dilithium oxide (space group P4₂/mnm) by r2SCAN → atomic volume 9.3 Å^3/atom; vs measured: Li2O (Fm-3m): volume = 8.26 Å³/atom (diffraction)